First-principles data

FeS [R32]
functional: DFT (r2SCAN)
density: 4.84 g/cm³
energy above competing phases: 41 meV/atom
cohesive energy: 4.32 eV/atom
measured: FeS (phase not stated): cohesive energy = 792 kJ/mol (heats of formation); FeS (troilite, P-62c): density = 4.84 g/cm³ (X-ray density)

CsCr3O8 [P-3m1]
functional: hybrid DFT (HSE06)
volume: 17.4 Å³ per atom
measured: CsCr3O8 (Pnma): volume = 15.12 Å³/atom (diffraction)